Simulation summary

According to PBE, a sheet of SnGeTeSe has a calculated electronic band gap of 0.91 eV.
In the lab, Bi2Te3 (rhombohedral tetradymite, R-3m) shows a band gap of 0.14 eV (film, 10 layers, 300 K, ARPES). According to r2SCAN+D3(BJ), an isolated sheet of rhombohedral Bi2Te3 (R-3m) (1 monolayer) has a calculated electronic band gap of 1.31 eV.
According to LDA, ScTaO4 (Cmc21) has a calculated electronic band gap of 3.32 eV.
In the lab, bulk Ga2O3 (α, corundum, R-3c) shows a band gap of 5.1 eV. At the PBE level, a (10-11) slab of α-Ga2O3 (R-3c) (thickness t = 6.2 Å) shows a calculated electronic band gap of 2.85 eV.
According to HSE06@PBE, a (0001) slab of β-Ge3N4 (P63/m) (thickness t = 4.6 Å) has a calculated electronic band gap of 1.54 eV.
As measured, BaF2 (Fm-3m) has a band gap of 10.5 eV. According to PBEsol, cubic BaF2 (Fm-3m) has a calculated electronic band gap of 6.83 eV.
As measured, SrCl2 (Fm-3m) has a band gap of 7.5 eV (Cl K and L2). According to HSE06@PBE, fluorite-type SrCl2 has a calculated electronic band gap of 6.71 eV.
According to HSE03, an isolated sheet of InGaSe2 (P-3m1) (thickness of 3 layers) has a calculated electronic band gap of 1.55 eV.